Simulation summary

compound & symmetry & system & measured & functional & remark & result \\
\hline
CdZnS2 & Pm & P substituting for S (site 4 of 8), 1 in 16 & - & HSE06 & - & computed widest gap in the density of states around E$_{F}$ 1.367 eV; computed energy gap between occupied and unoccupied states 0.000 eV; total magnetic moment per cell 1 μB; maximum spin magnetic moment on a single atom 0.287 μB \\
Cd$_{6}$SSe$_{2}$Te$_{3}$ & Cm, no. 8 & Ga atom occupying a Cd lattice site (site 5 of 6), 1 in every 18 substituted & - & PBEsol & doubtful & computed widest gap in the density of states around E$_{F}$ 0.266 eV \\
MgS$_{3}$Te$_{2}$Zn$_{4}$ & Cm, no. 8 & - & - & r2SCAN & - & computed widest gap in the density of states around E$_{F}$ 0.836 eV; computed energy gap between occupied and unoccupied states 0.836 eV \\
α-MoNiO$_{4}$ & - & Se atom occupying a Mo lattice site (site 2 of 2), 1 in every 4 substituted & undoped MoNiO4 (C2/m): optical gap 2.81 eV (powder, UV-Vis diffuse reflectance) & LDA+U & - & computed widest gap in the density of states around E$_{F}$ 1.915 eV; computed energy gap between occupied and unoccupied states 1.915 eV \\
Ruddlesden-Popper Ba$_{2}$O$_{4}$Zr & I4/mmm, no. 139 & Pb atom occupying a Zr lattice site, 1 in every 5 substituted & - & DD-r2SCANH & - & computed widest gap in the density of states around E$_{F}$ 5.529 eV; computed energy gap between occupied and unoccupied states 5.529 eV \\
Ni$_{2}$S$_{3}$Se & - & Te atom occupying a Se lattice site in a sheet, 1 in every 6 substituted & - & HSE06 & - & computed widest gap in the density of states around E$_{F}$ 0.770 eV; computed energy gap between occupied and unoccupied states 0.770 eV \\
Ba$_{3}$O$_{5}$Si & I4/mcm, no. 140 & Fe atom occupying a Si lattice site, 1 in every 4 substituted & - & PBEsol & doubtful & computed widest gap in the density of states around E$_{F}$ 1.189 eV \\
Ag3PSe4 & Pmn21 & - & - & HSE06 & - & computed widest gap in the density of states around E$_{F}$ 1.312 eV; computed energy gap between occupied and unoccupied states 1.312 eV \\
AsPSnZn & I2$_{1}$2$_{1}$2$_{1}$, no. 24 & - & - & DD-r2SCANH & - & computed widest gap in the density of states around E$_{F}$ 1.134 eV; computed energy gap between occupied and unoccupied states 1.134 eV \\
Ba$_{3}$Mn$_{3}$SSe$_{8}$Zn$_{3}$ & C2/m, no. 12 & closely spaced dopants & - & PBE0 & not the ground state & computed widest gap in the density of states around E$_{F}$ 2.801 eV; computed energy gap between occupied and unoccupied states 2.801 eV; total magnetic moment per cell 30 μB; maximum spin magnetic moment on a single atom 4.674 μB \\
HfO$_{8}$Zr$_{3}$ & Pmm2, no. 25 & neutral vacancy on the O sublattice (site 1 of 6), 24 atoms per supercell & - & PBEsol & - & computed widest gap in the density of states around E$_{F}$ 2.607 eV; computed energy gap between occupied and unoccupied states 0.897 eV \\
stannite Cu$_{2}$SiTe$_{4}$Zn & I$\bar{4}$2m, no. 121 & Sc atom occupying a Zn lattice site, 1 in every 5 substituted & undoped Cu2SiTe4Zn (stannite, I-42m): band gap 1.47 eV (300 K, direct) & HSE06 & - & computed widest gap in the density of states around E$_{F}$ 1.104 eV; computed energy gap between occupied and unoccupied states 0.000 eV \\
SiP & - & Al substituting for Si in a sheet, 1 in 32 & - & HSEsol & - & computed widest gap in the density of states around E$_{F}$ 1.288 eV; total magnetic moment per cell 1 μB; maximum spin magnetic moment on a single atom 0.081 μB \\
Mg2SiO4 & Fd-3m & Hf substituting for Mg, 1 in 8 & undoped Mg2SiO4 (forsterite, Pnma): band gap 8.8 eV & DSH & - & computed widest gap in the density of states around E$_{F}$ 5.580 eV; computed energy gap between occupied and unoccupied states 3.280 eV \\
Al$_{4}$GaP$_{2}$Sb$_{3}$ & Imm2, no. 44 & neutral vacancy on the Sb sublattice (next to 4 Al), 30 atoms per supercell & - & r2SCAN+D4 & - & computed widest gap in the density of states around E$_{F}$ 0.298 eV; computed energy gap between occupied and unoccupied states 0.276 eV \\
BaSi$_{2}$ & P4$_{3}$32, no. 212 & - & BaSi2 (orthorhombic BaSi2 type, Pnma): band gap 1.3 eV (300 K, indirect) & HSE06 & - & computed widest gap in the density of states around E$_{F}$ 0.390 eV; computed energy gap between occupied and unoccupied states 0.390 eV \\
ClF$_{6}$Na$_{3}$Sn$_{2}$ & R$\bar{3}$c, no. 167 & Pb atom occupying a Na lattice site (site 2 of 2), 1 in every 6 substituted & undoped ClF6Na3Sn2 (R-3c): optical gap 3.88 eV (UV-vis-NIR diffuse reflectance edge) & HSE06 & - & computed widest gap in the density of states around E$_{F}$ 2.011 eV; computed energy gap between occupied and unoccupied states 0.000 eV \\
As$_{2}$O$_{6}$Ra & P$\bar{3}$1m, no. 162 & - & - & OFR2 & - & computed widest gap in the density of states around E$_{F}$ 3.264 eV; computed energy gap between occupied and unoccupied states 3.264 eV \\
MgS$_{3}$Zn$_{2}$ & I$\bar{4}$m2, no. 119 & neutral vacancy on the Mg sublattice, 30 atoms per supercell & - & DD-PBE0 & - & computed widest gap in the density of states around E$_{F}$ 2.801 eV; computed energy gap between occupied and unoccupied states 0.597 eV; total magnetic moment per cell 2 μB; maximum spin magnetic moment on a single atom 0.300 μB \\
BaSi2-type Ge$_{2}$Sr & - & - & - & GW (G0W0@r2SCAN) & - & computed widest gap in the density of states around E$_{F}$ 0.947 eV; computed energy gap between occupied and unoccupied states 0.947 eV \\
Ga7AlP8 & Cm & neutral P vacancy (site 1 of 8), 32-atom cell & - & HSE06 & - & computed widest gap in the density of states around E$_{F}$ 0.395 eV; computed energy gap between occupied and unoccupied states 0.000 eV \\
Ge$_{2}$N$_{4}$Zr & Cc, no. 9 & Sn atom occupying a Zr lattice site, 1 in every 4 substituted & - & HSE06 & - & computed widest gap in the density of states around E$_{F}$ 2.504 eV; computed energy gap between occupied and unoccupied states 2.504 eV \\
AuCr$_{4}$InS$_{8}$ & F$\bar{4}$3m, no. 216 & - & - & CAM-B3LYP & - & computed widest gap in the density of states around E$_{F}$ 3.721 eV; computed energy gap between occupied and unoccupied states 3.721 eV; maximum spin magnetic moment on a single atom 3.038 μB \\
Ge$_{7}$Si$_{5}$ & Pm, no. 6 & neutral Si-on-Ge antisite (site 3 of 7), 24 atoms per supercell & - & PBEsol & - & computed widest gap in the density of states around E$_{F}$ 0.397 eV; computed energy gap between occupied and unoccupied states 0.397 eV \\